Calculated properties

MnWTa$_{2}$ (P4/mmm, #123), (110) facet, 11.0 Å slab / TASK (remark: doubtful: a missing or small moment may come from starting with too little spin, or none) / electronic density of states near the Fermi level (within about 0.2 eV): 0.708 states/eV per atom
As$_{2}$Te$_{2}$S (C2/m, #12) / rev-vdW-DF2 / enthalpy of mixing ΔH$_{mix}$ from the C2/m end members As$_{2}$Te$_{3}$ and As$_{2}$S$_{3}$: 41.56 meV per atom
TlRbI$_{2}$ (R3m, #160) / HSE06 hybrid DFT / calculated largest gap near E$_{F}$: 3.676 eV / calculated occupied-unoccupied gap: 3.676 eV
ordered Sc$_{0.2}$In$_{0.4}$Al$_{0.4}$N (Cm, #8), neutral In-on-Al antisite defect (site 2 of 2), simulation box of 30 atoms / r2SCAN meta-GGA / average displacement of first-nearest-neighbor atoms away from the defect site: 0.128 Å / largest atomic shift in the host crystal: 0.164 Å
Mo$_{2}$Ti$_{3}$ (R$\bar{3}$m, #166), (0001) facet, 9.1 Å slab / DFT (PBEsol) / calculated energy band gap: 0.0 eV
GaCu$_{4}$Te$_{5}$ (R3m, #160) / DFT (PBEsol) / V/N: 25 Å^3/atom
MnAl6 (Cmcm) / r2SCAN meta-GGA / unit cell dimension a: 7.464 Å / unit cell dimension b: 6.390 Å / cell parameter along the c axis: 8.751 Å / theoretical density: 3.450 g/cm3 / nearest-neighbor distance averaged over all atoms: 2.479 Å / mean Al–neighbor distance (11 nearest neighbors): 2.758 Å [experiment: a = 7.552, b = 6.498, c = 8.87 Å (on the paper's own axes), density = 3.27 g/cm³ (single crystal, contains slight Zn, Zn0.03Mn0.96Al6)]
InPd4Sb3 (Imm2), (010) surface, 16.8 Å film / MS-B86bl / electronic density of states near the Fermi level (within about 0.2 eV): 0.557 states/eV per atom
A15 AuTi$_{3}$, substitutional Hf on the Ti site, 1 out of 24 / SOGGA / electronic density of states near the Fermi level (within about 0.4 eV): 1.119 states/eV per atom
Zn$_{3}$Sr$_{4}$Si (Pmm2, #25), neutral H interstitial, 32 atoms per supercell, pure elements as reference / r2SCAN meta-GGA / defect formation enthalpy ΔH$_{f}$: -0.7 eV
TaMo$_{2}$TiS$_{8}$ (P$\bar{6}$m2, #187), substitutional Se on the S site (site 1 of 4), 4.17% Se substitution / GFN1-xTB (tight binding) (remark: doubtful: it relaxed to a cell whose proportions differ from the given one's by over 8%) / electronic density of states near the Fermi level (within about 0.4 eV): 0.475 states/eV per atom
TiTaSi (P31m), neutral Ti-on-Ta antisite, 27-atom cell / HSE06 hybrid DFT / electronic density of states near the Fermi level (within about 0.4 eV): 0.517 states/eV per atom
Na5CuO2Te (P4/mmm), neutral Cu interstitial, 36-atom cell / HSE06 hybrid DFT / calculated largest gap near E$_{F}$: 1.210 eV / calculated occupied-unoccupied gap: 0.776 eV / cell spin magnetic moment: 1 μ_B / maximum local spin moment: 0.346 μ_B
ordered Zn$_{0.375}$Hg$_{0.625}$Se$_{0.5}$Te$_{0.5}$ (P1, #1) / Stillinger-Weber (force field) / bulk modulus K: 53 GPa
AgCrTiS4 (P2/m) / r2SCAN meta-GGA / maximum local spin moment: 2.865 μ_B
GaIrY (Pnma, #62), substitutional Sc on the Y site, 1 out of 8 / PET-OMat-S (machine-learned potential) / energy of substitution: 0.2 eV
ordered Hf$_{0.25}$Zr$_{0.25}$Ti$_{0.5}$Si$_{2}$ (Pm, #6) / optB88-vdW / electronic density of states near the Fermi level (within about 0.4 eV): 0.284 states/eV per atom
Ir$_{2}$Ti$_{3}$Ge$_{3}$ (P$\bar{6}$2m, #189), substitutional Si on the Ge site, 1 out of 9 / r2SCAN meta-GGA / electronic density of states near the Fermi level (within about 0.4 eV): 0.573 states/eV per atom
Sn$_{3}$AlZn$_{4}$Sr$_{2}$ (C222, #21), substitutional Ga on the Zn site (site 2 of 3), 1 out of 12 / r2SCAN meta-GGA / unit cell dimension a: 6.390 Å / unit cell dimension b: 6.423 Å / cell parameter along the c axis: 11.38 Å / ⟨d⟩ from the doped site to its 4 NNs: 2.760 Å / change in average atomic volume: 0.762 %
Cs2NbBr2I4 (C2/m) / PET-OMat-S (machine-learned potential) / bulk modulus K: 6 GPa
Ba$_{3}$AsPS$_{8}$ (P3m1, #156) / DFT-LDA (remark: doubtful: it includes the strain energy of another functional's geometry) / enthalpy of mixing ΔH$_{mix}$ from the P$\bar{3}$m1 end members Ba$_{3}$P$_{2}$S$_{8}$ and Ba$_{3}$As$_{2}$S$_{8}$: 1.998 meV per atom
Al$_{3}$Co$_{3}$WTi (P$\bar{4}$m2, #115), neutral vacancy on the Co sublattice (next to 4 Al, 4 Co and 4 W), 32 atoms per supercell, pure elements as reference / r2SCAN meta-GGA / defect formation enthalpy ΔH$_{f}$: 2.1 eV
VMo$_{2}$Se$_{6}$ (Cm, #8), freestanding sheet, 1-layer slab / rVV10 / ΔE$_{f}$: -0.5 eV atom⁻¹
ordered In$_{0.75}$Al$_{0.25}$As (R$\bar{3}$m, #166), neutral Al-on-In antisite defect (site 1 of 2), simulation box of 32 atoms / HSE06 hybrid DFT / electronic density of states near the Fermi level (within about 0.4 eV): 0.399 states/eV per atom
AuPt$_{3}$Ca$_{2}$Ge$_{4}$ (P$\bar{4}$m2, #115), neutral B interstitial, 30 atoms per supercell, pure elements as reference / DFT-LDA (remark: doubtful: it includes the strain energy of another functional's geometry) / defect formation enthalpy ΔH$_{f}$: 1.8 eV
SnSSe (C2/c), sheet, 3 layers / HSE06+D3 / energy of cleavage: 0.2 J/m^2
CuRb$_{4}$Si$_{2}$O$_{7}$ (P$\bar{1}$, #2), substitutional N on the O site (site 3 of 4), 1 out of 14 / DD-RSH-CAM / calculated largest gap near E$_{F}$: 5.270 eV / calculated occupied-unoccupied gap: 5.270 eV / cell spin magnetic moment: 3 μ_B / maximum local spin moment: 0.838 μ_B
NiEuGe$_{3}$ (I4mm, #107), (100) facet, 6.4 Å slab / HSE06 hybrid DFT (remark: doubtful: it includes the strain energy of another functional's geometry) / E$_{surf}$: 0.9 J/m^2
LuNaSe$_{2}$ (R$\bar{3}$m, #166), (11$\bar{2}$0) facet, 10.0 Å slab / r2SCAN meta-GGA / VBM depth below vacuum: 4.9 eV
Ag$_{5}$Pt$_{4}$ (I4/mmm, #139) / PET-OMAD-S (machine-learned potential) / ΔE$_{f}$: 0.1 eV atom⁻¹
CoSmGe, (100) slab, ca. 11 Å thick, outermost germanium exchanged for tin / DFT (PBEsol) (remark: doubtful) / electronic density of states near the Fermi level (within about 0.2 eV): 3.438 states/eV per atom / spin polarization P close to the Fermi level: 84.76 % / maximum local spin moment: 5.576 μ_B
AlAu$_{2}$ (Fm$\bar{3}$m, #225) / HSE06 hybrid DFT / calculated energy band gap: 0.0 eV [experiment: AlAu2 (phase not stated): band gap = 0 eV (metallic, no gap)]